Simulation summary

Ge1 Sc5 Se5 (C2/m); r2SCAN+rVV10; ΔEf: -1.8 eV/atom
Cd1 Mg1 Se1 Te1 (R3m); HSE06+D3; ΔEf: -0.9 eV/atom
La2 S2 Te1 (P-3m1); HSE06+D3; ΔEf: -2.3 eV/atom
In2 Sb2 Se5 (P-3m1); r2SCAN+rVV10; ΔEf: -0.4 eV/atom
NaBa2O (Cmme); rev-vdW-DF2; ΔEf: -1.4 eV/atom
trigonal Bi2Ge2Te5; vdW-DF-cx; ΔEf: -0.2 eV/atom; vs experimental value: formation enthalpy = -210 kJ/mol (powder, 298 K, EMF of concentration cells)
Nb3Se4 (P63/m); r2SCAN+D4; ΔEf: -1.0 eV/atom
rhombohedral Y2Fe17 (R-3m); r²SCAN; ΔEf: 0.0 eV/atom
Ba1 Cu2 O2 (I41/amd); r2SCAN+U; ΔEf: -1.6 eV/atom
YSc2Pd3 (P4/mmm); r²SCAN; ΔEf: -0.9 eV/atom
Al1 Ge1 O2 (R-3m); r²SCAN; ΔEf: -2.2 eV/atom
In3 Rb1 S5 (P2/m); r2SCAN+rVV10; ΔEf: -1.0 eV/atom